Computed values

Measurements on WS2 (R3m) find an ionisation energy of 5.74 eV (film, 1 layer).
Q: What does DFT-LDA give for a sheet of hexagonal WS$_{2}$ (P6$_{3}$/mmc) (4 monolayers)?
A: The ionization potential (IP) is 5.33 eV.

Q: What does r²SCAN+D3(BJ) give for a sheet of 4H-CdI$_{2}$ (2 monolayers)?
A: The electron affinity χ is 3.83 eV.

Task: estimate the GGA-PBE result for orthorhombic MgScGe$_{2}$ (Amm2) (remark: doubtful: it includes the strain energy of another functional's geometry).
Answer: heat of formation -0.43 eV per atom

Q: What does GGA-PBEsol give for the (10-10) face of rhombohedral LiCd (R-3m) (thickness t = 5.2 Å)?
A: The calculated bandgap energy is 0.00 eV.